YPtSb (F-43m), +2% biaxial strain in the (001) plane; GGA-PBE; volume: 25 Å³ per atom [measured: unstrained YPtSb (F-43m): volume = 23.05 Å³/atom (diffraction)]
RuCo3SiGe (Pm); SevenNet-0 (machine-learned potential); modulus of rigidity (Hill average): 47.04 GPa; Hill-averaged Young's modulus: 130.2 GPa
Ba2H6CoO6 (P2_1/c), biaxial ε_∥ = +2.4%, (010) plane; r²SCAN; net spin moment: 0.2 Bohr magnetons per atom
Ti4Fe2Ge5 (Ibam); GGA-PBE; volume: 15 Å³ per atom
MgCdSSe (R3m); DFT-LDA; volume: 24 Å³ per atom
NiPd2Co (P3m1); GGA-PBEsol; cell parameter a: 2.646 Å; lattice constant c: 8.397 Å; ρ_calc: 10.78 g cm⁻³; avg. NN distance r_NN: 2.495 Å
Ta2PbS6, sheet; DFT-LDA; average DOS within approximately ±0.2 eV of the Fermi level: 0.293 states/eV per atom
layered CoLiO2, biaxial ε_∥ = -1%, (11-20) plane; BLYP (remark: without LO-TO splitting); ω_max(Γ): 566 cm^-1 [measured: unstrained CoLiO2 (rhombohedral layered, R-3m): highest zone-centre phonon = 595 cm⁻¹ (Raman spectroscopy)]